First-principles data

HSE06 hybrid DFT run on rhombohedral GaLa2O6Sc (R-3) finished: calculated energy band gap = 6.28 eV
r2SCAN meta-GGA run on Th4Pa3Rh3 (P63mc) (remark: the magnetic order is undecided) finished: largest atomic magnetic moment = 0.18 μ_B, Js = 0.04 T, absolute spin polarisation at the Fermi level = 6 %, energetic preference for ferromagnetism over the lowest-lying alternative ordering = 0.2 meV per magnetic atom
HSE06 hybrid DFT run on SrSiTeO6 (P312) finished: calculated energy band gap = 5.58 eV
r2SCAN meta-GGA run on tetragonal Be2GaNi3 (P4/mmm) finished: formation energy per atom = -0.41 eV/atom
HSE06 hybrid DFT run on monoclinic Cs2PbSn3Sr (P2_1/m) finished: calculated energy band gap = 1.14 eV
r2SCAN+rVV10 run on RbGaSn2S6 (P1) finished: net spin moment = 0.00 μ_B/atom
r2SCAN+rVV10 run on trigonal LiNdSe2 (P-3m1) (remark: 4f moments left out) finished: net spin moment = 0.00 μ_B/atom
evGW0 from r2SCAN run on Ca2ZnN2 (I4/mmm) finished: smallest direct gap from eigenvalue self-consistent GW0 = 2.44 eV; vs expt.: smallest direct gap 1.9 eV (crystalline Ca2ZnN2, powder)
HSEsol run on SrIF (Pnma) finished: net spin moment = 0.00 μ_B/atom
DFT (PBE) run on monoclinic barium orthotitanate (P2_1/m) finished: net spin moment = 0.00 μ_B/atom
PBEsol+U+V (U and V by linear response) run on O3-sodium chromite (R-3m) finished: maximum local magnetic moment (PBEsol+U+V) = 2.51 μ_B
HSE06 hybrid DFT run on tetragonal AgAl3Te5 (P-4) finished: calculated lowest direct bandgap = 1.49 eV
r2SCAN meta-GGA run on orthorhombic Li7N6Np2 (Cmmm) finished: largest atomic magnetic moment = 1.52 μ_B, Js = 0.00 T, absolute spin polarisation at the Fermi level = 0.0 %, energetic preference for ferromagnetism over the lowest-lying alternative ordering = -31 meV per magnetic atom
r2SCAN meta-GGA run on NaLiSc2O4 (Imma) finished: net spin moment = 0.00 μ_B/atom
r2SCAN+rVV10 run on hexagonal Ba2Cl6Sr (P-6) finished: mass density = 3.84 g/cm3, signed distance to the hull of all other phases (positive above) = 18 meV/atom, E_coh = 4.57 eV/atom
r2SCAN meta-GGA run on rhombohedral In3Na8Tl3Zn2 (R3m) finished: atomic volume = 24.0 A^3/atom
r2SCAN meta-GGA run on rhombohedral Cs4O7P2 (R3m) finished: formation energy per atom = -2.35 eV/atom
HSE06 hybrid DFT run on Se6Br3Cl (P1) finished: calculated lowest direct bandgap = 2.29 eV
r2SCAN+D4 run on tetragonal AgLaOSe (P4/nmm) finished: net spin moment = 0.00 μ_B/atom
DFT (PBE) run on tetragonal AlLuMn (P4_122) finished: atomic volume = 17.8 A^3/atom
r2SCAN+U+rVV10 run on triclinic CaMn4O8 (P-1) finished: atomic volume = 12.5 A^3/atom
HSE06 hybrid DFT run on rhombohedral thorium nitride fluoride (R-3m) finished: calculated lowest direct bandgap = 3.40 eV; vs expt.: band gap 3.0 eV (approximate experimental value)
r2SCAN+rVV10 run on orthorhombic Ca2CdSb2 (Pnma) finished: atomic volume = 29.3 A^3/atom; vs expt.: volume 29.25 Å³/atom (120 K, diffraction)
r2SCAN meta-GGA run on trigonal BaGa2H (P3m1) finished: formation energy per atom = -0.49 eV/atom
r2SCAN+U+rVV10 run on Mn2(OH)F3 (Pm) finished: mass density = 3.87 g/cm3
r2SCAN meta-GGA run on cubic EuLi2Sn (Fm-3m) finished: largest atomic magnetic moment = 6.86 μ_B, Js = 0.94 T, absolute spin polarisation at the Fermi level = 84 %, energetic preference for ferromagnetism over the lowest-lying alternative ordering = 2 meV per magnetic atom
r2SCAN+D4 run on triclinic bismuth trichloride (P-1) finished: net spin moment = 0.00 μ_B/atom
HSE06 hybrid DFT run on ScSn2NbO6 (R3) finished: calculated lowest direct bandgap = 2.89 eV
DFT (PBE) run on HfZnGa3 (P4/mmm) finished: formation energy per atom = -0.28 eV/atom
r2SCAN+rVV10 run on orthorhombic F3SnTl (Cmcm) finished: atomic volume = 19.4 A^3/atom
r2SCAN meta-GGA run on Fe2VAl (I4/mmm), no spin finished: atomic volume = 11.3 A^3/atom
r2SCAN meta-GGA run on monoclinic Cu8K3Se6 (C2/m) finished: formation energy per atom = -0.56 eV/atom